Computed values

## AgAlS2 [P63/mmc]
GW (G0W0@LDA) results
calculated band gap: 2.85 eV
measured: AgAlS2 (I-42d): band gap 3.13 eV (single crystal, room-temperature gap)

## W2IrCo [I4/mmm]
HSE12s results
DOS near E_F (about ±0.2 eV): 0.351 states/eV per atom
average Fermi velocity: 8.526 10⁵ m/s
arithmetic mean of the Voigt and Reuss shear moduli: 177.2 GPa
Young's modulus (Voigt–Reuss–Hill average): 452.5 GPa
elastic stiffness c11: 477.8 GPa
elastic stiffness c12: 315.8 GPa

## Ti3Mo3IrCu [R3]
r2SCAN+SOC results
V/N: 15.1 Å^3/atom

## Hg2Cd4TeSSe4 [Cm]
optB88-vdW results
remark: doubtful: it includes the strain energy of another functional's geometry
enthalpy of formation: -0.48 eV atom⁻¹

## zinc-blende AlAs [F-43m]
AFQMC results
V/N: 22.9 Å^3/atom
measured: volume 22.67 Å³/atom (diffraction)

## Na2Te5 [C2/m]
GGA-PBEsol results
V/N: 32.3 Å^3/atom

## Ba2CeRuO6 [Fm-3m]
HSE results
DOS near E_F (about ±0.2 eV): 0.260 states/eV per atom
electron spin polarization in an energy window around E_F: -100 %

## HfNbGaC [P-3m1]
r²SCAN results
crystallographic density D_x: 9.576 g cm⁻³
average nearest-neighbor distance: 2.380 Å
a: 3.208 Å
c-axis length: 13.74 Å
average nearest-neighbor distance at the 12-coordinate Ga site: 3.045 Å

## GaAl2Sb3 [C2221]
HSE results
calculated band gap: 1.52 eV

## Ni3Ge [P63/mmc], +1.2% uniaxial strain along [1-100]
GGA-PBEsol results
lowest optical-branch frequency at the BZ center (negative for an imaginary mode): 44.13 1/cm

## TiAuZn2 [F-43m]
r²SCAN results
enthalpy of formation: -0.28 eV atom⁻¹

## ordered BeCdZn0.5Hg0.5S3 [Cm], +1.5% shear strain between [100] and [010]
HSE results
calculated band gap: 2.35 eV

## Li2Cu [P4/mmm]
MACE-MPA-0 (machine-learned potential) results
elastic stiffness c44: 14.48 GPa
ν_H: 0.312
polycrystalline longitudinal sound velocity: 3.917 km s⁻¹
transverse acoustic velocity v_T in polycrystalline form: 2.049 km s⁻¹
θ_D from the mean sound velocity: 277.0 K

## CaGeTe2 [R-3m], at 4 GPa
r²SCAN results
lowest optical-branch frequency at the BZ center (negative for an imaginary mode): 75.70 1/cm
direction-averaged optical dielectric constant: 12.56
long-wavelength refractive index n_∞ averaged over polarisation directions: 3.545

## MoNi2P2 [P-3m1]
MACE-MPA-0 (machine-learned potential) results
lowest optical-branch frequency at the BZ center (negative for an imaginary mode): 118.5 1/cm

## Rb2PdF3Br [Amm2]
HSE results
remark: doubtful
conduction-band effective mass: 1.42 m0